Calculated properties

r2SCAN run on Ca₁₄Zn₄Al₁₂O₃₅ (F23) finished: calculated band gap = 0.29 eV
HSE06 run on Na₆PbO₅ (I4mm) finished: calculated band gap = 2.62 eV
HSE06 run on TeO₂F₂ (P4/mmm) finished: calculated band gap = 2.14 eV
r²SCAN+rVV10 run on AgNpSbS₄ (Imma) finished: calculated band gap = 0.39 eV
r²SCAN+rVV10 run on CsPH₂Cl₈ (P1̄) finished: calculated band gap = 2.35 eV
r²SCAN+rVV10 run on K₂Sc₂PaS₆ (C2/m) finished: calculated band gap = 0.28 eV
HSE06 run on BaIn2Te4 (I422) finished: calculated band gap = 1.52 eV
HSE06 run on K₃MgMn₂Cl₉ (P3̄m1) finished: calculated band gap = 5.46 eV
r²SCAN+rVV10 run on PbGa2Cl2F6 (P-3m1) finished: calculated band gap = 5.20 eV
HSE06 run on BiAuO₃ (Pbcm) finished: calculated band gap = 1.88 eV
GW (G0W0@r²SCAN) run on BaSF (C2/m) finished: calculated band gap = 4.83 eV [experimental value: band gap = 2.7 eV (optical reflectance)]
HSE06 run on CsK₂P₂ (C2/m) finished: calculated band gap = 0.18 eV
HSE06 run on YbRu₂P₂ (I4/mmm) finished: calculated band gap = 0.00 eV
r²SCAN+U run on Sr₄FeOsO₈ (Cmmm) finished: calculated band gap = 1.08 eV
HSE06 run on Sr₂NiAsO₆ (Fm3̄m) finished: calculated band gap = 0.22 eV
HSE06 run on C16H26N2O7 (P1) finished: calculated band gap = 5.39 eV